formula & space group & functional & result & lab value \\
\hline
Li$_{3}$Y$_{2}$NpSe$_{6}$ & C2/m & HSE & calculated least direct gap 2.10 eV & - \\
K3CeBi2S6 & C2/m & r2SCAN+rVV10 & calculated least direct gap 0.96 eV; calculated band gap with spin-orbit coupling 0.33 eV & - \\
Na$_{4}$Zr$_{3}$S$_{8}$ & R-3m & r²SCAN & calculated least direct gap 1.52 eV & - \\
In$_{2}$Sn$_{2}$S$_{5}$ & C2/m & HSE & calculated least direct gap 0.95 eV; calculated band gap with spin-orbit coupling 0.85 eV; calculated least direct gap with spin-orbit coupling 0.95 eV & - \\
BaEuI2Br2 & P2/c & HSE & calculated least direct gap 3.68 eV; calculated band gap with spin-orbit coupling 3.39 eV & - \\
C$_{6}$H$_{16}$F$_{6}$N$_{2}$OTi & P-1 & HSE & calculated least direct gap 6.20 eV; calculated band gap with spin-orbit coupling 6.19 eV & - \\
K$_{3}$HCl$_{2}$ & P-3m1 & HSE & calculated least direct gap 5.42 eV; calculated band gap with spin-orbit coupling 4.81 eV & - \\
tungsten disulfide & P-6m2 & GW (G0W0@r2SCAN) & calculated least direct gap 2.33 eV; quasiparticle weight at valence top 0.76; quasiparticle weight at conduction bottom 0.76; calculated band gap with spin-orbit coupling 1.84 eV; calculated least direct gap with spin-orbit coupling 2.06 eV & WS2 (P-6m2): optical gap 2.0 eV (film, 1 layer, photoluminescence); WS2 (P63/mmc): smallest direct gap 1.97 eV (spectroscopic ellipsometry) \\
Cr(NH$_{3}$)$_{3}$Br$_{3}$ & P-1 & HSE & calculated least direct gap 3.57 eV & - \\
BaSnS$_{2}$ & Pmc2$_{1}$ & r2SCAN+rVV10 & calculated least direct gap 1.01 eV; calculated band gap with spin-orbit coupling 0.91 eV & BaSnS2 (monoclinic, P21/c): band gap 2.4 eV \\
Ag3Cr3TiS8 & Cm & HSE & calculated least direct gap 1.56 eV & - \\
X2-scandium oxyorthosilicate & C2/c & HSE & calculated least direct gap 6.43 eV; calculated band gap with spin-orbit coupling 6.43 eV & - \\
NH$_{4}$LuCl$_{4}$ & C2/c & r2SCAN+rVV10 & calculated least direct gap 5.33 eV & - \\
CsNiGaF6 & P312 & HSE & calculated least direct gap 6.56 eV & - \\
C$_{14}$H$_{12}$CoN$_{8}$ & P-1 & r2SCAN+rVV10 & calculated least direct gap 1.45 eV & - \\
RbKRe2O8 & C2/m & HSE & calculated least direct gap 5.99 eV; calculated band gap with spin-orbit coupling 5.88 eV; calculated least direct gap with spin-orbit coupling 5.97 eV & - \\
jadeite (NaAlSi2O6) & C2/c & HSE & calculated least direct gap 7.43 eV; calculated band gap with spin-orbit coupling 7.43 eV & - \\
La$_{2}$TaON$_{3}$ & Immm & r²SCAN & calculated least direct gap 0.67 eV; calculated band gap with spin-orbit coupling 0.62 eV & - \\
Cs$_{2}$AgVS$_{4}$ & Fddd & HSE & calculated least direct gap 2.60 eV; calculated band gap with spin-orbit coupling 2.41 eV & - \\
AgZnGaSe$_{3}$ & Cm & r2SCAN+rVV10 & calculated least direct gap 0.59 eV & - \\
Fr$_{2}$MnCl$_{5}$ & I4mm & r2SCAN+U+rVV10 & calculated least direct gap 1.22 eV; calculated band gap with spin-orbit coupling 0.94 eV & - \\
Rb$_{3}$AcNb$_{2}$O$_{8}$ & P-3m1 & HSE & calculated least direct gap 5.79 eV; calculated band gap with spin-orbit coupling 5.74 eV; calculated least direct gap with spin-orbit coupling 5.78 eV & - \\
tantalum oxyphosphate & Pnma & GW (G0W0@r2SCAN) & calculated least direct gap 5.42 eV; quasiparticle weight at valence top 0.76; quasiparticle weight at conduction bottom 0.81; calculated band gap with spin-orbit coupling 5.36 eV; calculated least direct gap with spin-orbit coupling 5.36 eV & - \\
Na2BaSnS4 & I-42m & HSE & calculated least direct gap 3.65 eV; calculated band gap with spin-orbit coupling 3.64 eV; calculated least direct gap with spin-orbit coupling 3.64 eV & Na2BaSnS4 (I-42d): band gap 3.27 eV (powder); Na2BaSnS4 (tetragonal, I-42d): band gap 3.27 eV (single crystal) \\